Experiment gives Sc (P63/mmc) a highest zone-centre phonon of 230.5 cm⁻¹ (inelastic neutron scattering). We ran DFT-PBEsol on hcp Sc (remark: without LO-TO splitting) and found that its top zone-centre optical mode is 235 cm^-1.
We ran DFT (LDA) on MoVSeTe₃ (P3m1) (on the lattice of WMoSeTe3) and found that its maximum local spin moment is 0.594 μ_B.